With PBE, we obtain for tetragonal TiSnSr$_2$O$_6$ [P4/mmm] (on the lattice of Sr2SnZrO6) a mean nearest-neighbor separation of 2.200 Å and an average nearest-neighbor distance at the 6-coordinate Ti site of 2.041 Å.
Calculations on Mo3P5TaW [P3m1, No. 156] (-0.8% biaxial strain in the (10-10) plane) with PBEsol yield a unit cell dimension c of 15.93 Å, a density ρ of 9.381 g/cc, a mean nearest-neighbor separation of 2.439 Å, a shortest bond length from W to its first coordination sphere of 2.435 Å, a maximum distance from W to its first-shell neighbors of 2.446 Å and a strain perpendicular to the (10$\bar{1}$0) plane of 0.691 %.
Calculations on K3LiCr2O8 [P-3m1] with PBE (remark: without LO-TO splitting) yield a highest phonon wavenumber at q = 0 (without LO–TO splitting) of 959 1/cm.
With PBEsol, we obtain for cubic GaV$_6$Si [Pm$\bar{3}$] (-4.5% biaxial strain in the (001) plane) a density of states N(E) averaged over approximately E$_F$ ± 0.2 eV of 1.141 states/eV per atom, an elastic strain energy of 53.63 meV/atom and a mean in-plane stress σ$_∥$ (positive = tensile) of -17.46 GPa.
Measurements on ZnGeP2 (chalcopyrite, I-42d) find a smallest direct gap of 2.37 eV (300 K, A transition, pseudodirect material). Calculations on orthorhombic zinc germanium phosphide [Pna2$_1$] with PBE+D3 yield a calculated E$_g$^dir of 1.127 eV.
Experimentally, FeNi3 (Pm-3m) has a volume of 11.14 Å³/atom (diffraction). With MACE-MPA-0 (machine-learned potential), we obtain for awaruite (FeNi$_3$) a cell volume per atom of 11.2 Å^3/atom.
With PET-OMat-S (machine-learned potential), we obtain for rhombohedral Ga$_2$NP [R3m] a ΔH$_f$ of -0.21 eV atom⁻¹.
With PBEsol, we obtain for CdPbSi2O7 [C2] a density ρ of 5.830 g/cc, a mean nearest-neighbor separation of 1.736 Å, a lattice parameter along the a axis of 6.845 Å, a b lattice parameter of 8.766 Å, a unit cell dimension c of 4.739 Å and a ∠(a, c) of the conventional cell of 102.3 deg.
Calculations on BaFeCoAs2 [I-4m2] (-2% biaxial strain in the (001) plane) with PBE yield a lattice parameter along the a axis of 3.843 Å, a unit cell dimension c of 13.18 Å, a density ρ of 6.856 g/cc, a mean nearest-neighbor separation of 2.525 Å, a shortest bond length from Fe to its first coordination sphere of 2.311 Å and a maximum distance from Fe to its first-shell neighbors of 2.311 Å.
Measurements on SiC (R3m) find a volume of 10.33 Å³/atom (diffraction). With PBEsol, we obtain for hexagonal silicon carbide [P6$_3$/mmc] a cell volume per atom of 8.5 Å^3/atom.
With PET-OMat-S (machine-learned potential), we obtain for MnZn [Pm-3m] (remark: not the ground state) a cell volume per atom of 13.6 Å^3/atom.
Experimentally, NbN (phase not stated) has a band gap of 0 eV (a metal, no gap). Calculations on NbN [I41md] with PBEsol yield a calculated bandgap of 0.24 eV.
With PBE, we obtain for trigonal Be$_2$CaCS [P3m1] (+3.6% biaxial strain in the (0001) plane, other dimensions held) a calculated E$_g$^dir of 2.417 eV.
With PET-OMAD-S+D3(BJ) (machine-learned potential), we obtain for trigonal Hf$_2$Si$_3$C$_5$ [P3m1] (+3% biaxial strain in the (11-20) plane, other dimensions held) an elastic strain energy of 29.72 meV/atom and a mean in-plane stress σ$_∥$ (positive = tensile) of 12.18 GPa.
With PET-OMAD-S (machine-learned potential), we obtain for trigonal LiBSe$_2$ [P3m1] a lowest ω$_{opt}$(Γ) (< 0 if imaginary) of 89.38 1/cm.
Calculations on rhombohedral ordered Mg$_{0.2}$Cd$_{0.2}$Zn$_{0.6}$O [R3m] (+1.5% biaxial strain in the (10-10) plane) with SevenNet-l3i5+D3(BJ) (machine-learned potential) yield an elastic strain energy of 3.046 meV/atom and a mean in-plane stress σ$_∥$ (positive = tensile) of 2.525 GPa.